Computed values

SOGGA gives LaPdZn [Pnma] a calculated band gap of 0.0 eV.
HISS+SOC gives the (100) surface of HgZn2S2Te [Imm2] (4.0 Å film) a calculated band gap of 3.3 eV.
r²SCAN gives Hf2InAl [P4/mmm] a calculated band gap of 0.0 eV.
HSE predicts that Hf2NiP [P2_1/m] has a calculated band gap of 0.0 eV.
HSE gives a (100) film of LuAu3 (about 7 Å thick) a calculated band gap of 0.0 eV.
GGA-PBEsol predicts that the (110) face of IrRh2Pt [P4/mmm] (9.6 Å thick) has a calculated band gap of 0.0 eV.
HSE predicts that the (100) face of PdGa3 [Cmcm] (5.1 Å thick) has a calculated band gap of 0.0 eV.
vdW-DF-cx predicts that the (100) surface of ZrRu2Si2 [I4/mmm] (8.1 Å film) has a calculated band gap of 0.0 eV.
LDA gives the (100) surface of Sr2Cu [I4/mmm] (9.5 Å film) a calculated band gap of 0.0 eV.
OFR2 gives SrAu2Ge2 [P4/nmm] a calculated band gap of 0.0 eV.
BLYP predicts that the (100) face of V5Ge [Cmmm] (4.1 Å thick) has a calculated band gap of 0.0 eV.
HSE gives PdPtAuZn [I4/mmm] a calculated band gap of 0.0 eV.
SOGGA11 predicts that BaMnCoP2 [I-4m2] has a calculated band gap of 0.0 eV.
HSE predicts that Cd2SeTe [Cm] has a calculated band gap of 1.3 eV.
LDA predicts that TiWRu3Co3 [P-4m2] has a calculated band gap of 0.0 eV.
GGA-PBEsol gives the (100) face of Pd7CuAs2 [I4/mmm] (4.0 Å thick) a calculated band gap of 0.0 eV.
HSE predicts that the (101) face of α-sodium aluminum hydride (4.5 Å thick) has a calculated band gap of 6.0 eV.
PBEsol+D3(BJ) predicts that Ga4Al2PSb3As2 [P1] (remark: doubtful: the gap is so narrow that the bands may be crossed or inverted) has a calculated band gap of 0.1 eV.
optB88-vdW gives Zn2TeSe [P4mm] a calculated band gap of 0.9 eV. Experiment gives ZnSe0.5Te0.5 (alloy, F-43m) a band gap of 2.3 eV.
HSEsol gives the (10-10) surface of SrMg2Au4Al [R-3m] (5.2 Å film) a calculated band gap of 0.0 eV.
HISS predicts that a free-standing 2D crystal of tin monoxide (SnO) [Pca2_1] (layer number N = 1) has a calculated band gap of 3.8 eV. As measured, SnO (P4/nmm) has an optical gap of 4.2 eV (nanostructure, 1 layer, electron energy-loss onset).
HSE gives the (11-20) face of Ta2CN [P-6m2] (5.9 Å thick) a calculated band gap of 0.0 eV.
LDA predicts that the (100) surface of SiS2 [Pna21] (11.7 Å film) has a calculated band gap of 1.4 eV.
GAM gives the (001) surface of BeTlBr3 [C2/m] (21.7 Å film) a calculated band gap of 3.6 eV.
HSE predicts that mercury polonide (HgPo) [P3_121] has a calculated band gap of 0.6 eV.
rMS-RPBEl gives La2MnReIn10 [I4/mmm] a calculated band gap of 0.0 eV.
HSE gives a (110) surface slab of ScZr4N5 (around 10 Å thick, {210} surface in the parent cubic setting, substitutional P on the outermost N sites) a calculated band gap of 0.0 eV.
HSE gives RbMoPO5Cl [P4/nmm] a calculated band gap of 2.5 eV.
HISS gives the (100) face of TiRhPtZn [I-4m2] (4.0 Å thick) a calculated band gap of 0.0 eV.
HSE predicts that the (010) face of Li3BrI2 [Imm2] (13.1 Å thick) has a calculated band gap of 5.4 eV.
HSE12s gives the (11-20) surface of BaYPt2P2 [P-3m1] (4.1 Å film) a calculated band gap of 0.0 eV.
r²SCAN gives the (101) face of BaSr2Fe2O6 [I4/mmm] (3.8 Å thick) (remark: not the ground state) a calculated band gap of 1.7 eV.